Simulation summary

Calculations on D022 TiAl3 (space group I4/mmm) with r²SCAN+rVV10 yield a cell volume per atom of 15.6 A^3/atom.

With PET-MAD-S 1.6 (machine-learned potential), we obtain for C3 Ge3 Si5 Sn1 (space group P3m1, No. 156) (+1% [0001] uniaxial strain) a cell volume per atom of 16.4 A^3/atom.

With PBE, we obtain for InGaO3 (space group Cm) (-1% uniaxial strain along [010]) a cell volume per atom of 12.7 A^3/atom. Measurements on unstrained InGaO3 (P63/mmc) find a volume of 11.42 Å³/atom (diffraction).

With PBE, we obtain for Fe1 Mn1 O6 Sr2 (space group Fm-3m, No. 225) a cell volume per atom of 11.5 A^3/atom.

With GFN1-xTB (tight binding), we obtain for NbSSe (space group P-6m2) (P-6m2 order with 5% unlike pairs) a cell volume per atom of 16.5 A^3/atom.

Calculations on defect chalcopyrite CdAl2Te4 (space group I-4) (+3% biaxial strain in the (001) plane) with LDA yield a cell volume per atom of 31.2 A^3/atom.

With PET-OMAD-S (machine-learned potential), we obtain for zinc-blende AgI (+3% equibiaxial strain in (001)) a cell volume per atom of 33.9 A^3/atom. As measured, unstrained AgI (F-43m) has a volume of 34.31 Å³/atom (diffraction).

With PBEsol, we obtain for wurtzite AlSb (-3% equibiaxial strain in (0001)) a cell volume per atom of 28.0 A^3/atom. In the lab, unstrained AlSb (F-43m) shows a volume of 28.86 Å³/atom (diffraction).

Calculations on rock-salt CuBr with PBEsol yield a cell volume per atom of 18.4 A^3/atom. Measurements on CuBr (F-43m) find a volume of 23.09 Å³/atom (diffraction).

Calculations on C (space group Fd-3m) (-1.5% uniaxial strain along [110]) with PBEsol yield a cell volume per atom of 5.6 A^3/atom. As measured, unstrained C (Fd-3m) has a volume of 5.67 Å³/atom (283 K, diffraction).

Calculations on N2 Nb3 O3 (space group Cmc2_1, No. 36) with PBEsol yield a cell volume per atom of 12.9 A^3/atom.

With PBE, we obtain for ordered Zr0.375Ti0.625Si (space group Pmm2, No. 25) (pressurized to 2 GPa) a cell volume per atom of 15.9 A^3/atom.

Calculations on S1 Se1 V1 (space group P3m1, No. 156) (+1% equibiaxial strain in (0001)) with PBE+D3(BJ) yield a cell volume per atom of 18.0 A^3/atom.

With PBE, we obtain for Y2TaNbO8 (space group Immm) (at 5 GPa) a cell volume per atom of 13.1 A^3/atom.

With revPBE, we obtain for CaCrO4 (space group I41/amd) (-0.75% biaxial strain in the (001) plane) a cell volume per atom of 14.6 A^3/atom. Measurements on unstrained CaCrO4 (I41/amd) find a volume of 13.89 Å³/atom (diffraction).

Calculations on Co11 Ru1 (space group Pmm2, No. 25) (-2% equibiaxial strain in (001)) with MACE-MPA-0 (machine-learned potential) yield a cell volume per atom of 10.9 A^3/atom.

Calculations on Na9 Si4 (space group Cmcm, No. 63) with PET-OMat-S (machine-learned potential) yield a cell volume per atom of 24.3 A^3/atom.

With LDA, we obtain for omega-phase Ti a cell volume per atom of 15.8 A^3/atom. In experiments on Ti (P63/mmc), the volume is 17.66 Å³/atom (diffraction).

Calculations on Sc4Se3Te3 (space group P2/m) with LDA yield a cell volume per atom of 25.4 A^3/atom.

With PET-OMAD-S (machine-learned potential), we obtain for Al1 As2 Ga2 P1 (space group I-4m2, No. 119) (-1.2% equibiaxial strain in (100)) a cell volume per atom of 21.5 A^3/atom.

Calculations on HfZrNbN3 (space group Imm2) (-0.8% biaxial strain in the (001) plane) with rev-vdW-DF2 yield a cell volume per atom of 11.3 A^3/atom.

With r2SCAN, we obtain for SrPbTi2O6 (space group I-42m) a cell volume per atom of 12.1 A^3/atom.

With PET-OMAD-S+D3(BJ) (machine-learned potential), we obtain for defect chalcopyrite ZnGa2S4 (+1% equibiaxial strain in (001)) a cell volume per atom of 19.8 A^3/atom.

Calculations on rhombohedral Sb (space group R-3m) with r2SCAN yield a cell volume per atom of 31.5 A^3/atom. Experimentally, it has a volume of 30.20 Å³/atom (diffraction).

With PBEsol, we obtain for SnBi2Se4 (space group Cccm) a cell volume per atom of 28.5 A^3/atom.

Calculations on Co4Hf4Si7 (space group I4/mmm) (+3% biaxial strain in the (001) plane) with SevenNet-0 (machine-learned potential) yield a cell volume per atom of 14.4 A^3/atom.

Calculations on Ga1 K1 Mg2 (space group F-43m, No. 216) with r2SCAN yield a cell volume per atom of 25.9 A^3/atom.

Calculations on Ge3Br2I4 (space group P-3m1) (+2% biaxial strain in the (0001) plane) with LDA yield a cell volume per atom of 32.0 A^3/atom.

Calculations on Zr2TiPdSi4 (space group Pm) with PET-MAD-S 1.6 (machine-learned potential) yield a cell volume per atom of 16.5 A^3/atom.

With PET-OMat-S (machine-learned potential), we obtain for ordered Zr0.5Hf0.5WSi2 (space group Pmm2, No. 25) (pressurized to 4 GPa) a cell volume per atom of 16.1 A^3/atom.

Calculations on Ga1 In5 N6 (space group Cm, No. 8) (+0.8% [001] uniaxial strain) with GFN1-xTB (tight binding) yield a cell volume per atom of 16.6 A^3/atom.

Calculations on Al1 C1 Sc1 V1 (space group P-6m2, No. 187) with PET-OMat-S (machine-learned potential) yield a cell volume per atom of 14.4 A^3/atom.